{"formula": "Lu2C3N6", "sg": "No. 155", "case": "+0.75% biaxial strain in the (10-10) plane", "xc": "HSE06", "calculated band gap [eV]": 4.91}
{"formula": "Ti2Zr4N3", "sg": "Cm", "case": "on the lattice of Ti2Nb4N3", "xc": "r²SCAN", "phonon-limited resistivity at 300 K [μΩ cm]": 123.5}
{"formula": "ZnSb2S", "sg": "R3m", "xc": "r²SCAN+D3(BJ)", "energy of formation [eV/atom]": -0.34}
{"formula": "Fe2Co2Al", "sg": "No. 166", "xc": "EAM (force field)", "bulk modulus [GPa]": 152}
{"formula": "Sn6SiGe3", "sg": "No. 160", "xc": "PET-OMAD-S (machine-learned potential)", "elastic constant C44 [GPa]": 18.43, "highest zone-centre vibration of the computed cell [cm⁻¹]": 348.7, "energy of mixing from Sn3Ge2 and Sn3Si2 in the R3m structure [meV/atom]": -0.374, "Poisson's ratio (Hill average)": 0.301, "Vickers hardness (empirical estimate) [GPa]": 3.284, "longitudinal speed of sound in a polycrystal [km/s]": 3.759}
{"formula": "CIN", "sg": "R3m", "case": "at 4 GPa", "xc": "rVV10", "remark": "without LO-TO splitting", "top optical phonon [cm-1]": 2147, "observed": "CIN (R3m) at ambient pressure: highest zone-centre phonon 2172 cm⁻¹ (78 K, Raman)"}
{"formula": "SrCa3S4", "sg": "No. 123", "xc": "GGA-PBEsol", "hole mass (harmonic mean over directions) [m_e]": 0.478, "shear modulus (Hill average) [GPa]": 39.51, "Young's modulus (Hill average) [GPa]": 96.92, "elastic constant C11 [GPa]": 108.6, "elastic constant C12 [GPa]": 46.54}
{"formula": "SrGa2O4", "sg": "P21", "xc": "GGA-PBEsol", "elastic Debye temperature [K]": 376.8}
{"formula": "Sb4Se3", "sg": "No. 166", "xc": "rev-vdW-DF2", "volume [Å³/atom]": 29.2}
{"formula": "Ag4TiS4", "sg": "I-42m", "xc": "r²SCAN", "mean electron mass [m_e]": 1.23}
{"formula": "BeCd2Zn5Se8", "sg": "No. 160", "xc": "OFR2", "remark": "doubtful: it includes the strain energy of another functional's geometry", "energy of formation [eV/atom]": -0.70}
{"formula": "Mg2HgZn5S8", "sg": "No. 156", "xc": "PET-OMat-S+D3(BJ) (machine-learned potential)", "remark": "without LO-TO splitting", "top optical phonon [cm-1]": 400}